DFT results

compound; space group; method; result; lab value
antifluorite Na2O; -; r2SCAN+rVV10; atomic volume 13.7 A^3/atom; volume 14.25 Å³/atom (diffraction)
cubic SrTiO3; Pm-3m; MS2; bulk modulus B0 188 GPa; bulk modulus 183 GPa (cubic, polycrystal, 293 K, isotropic average from single-crystal data)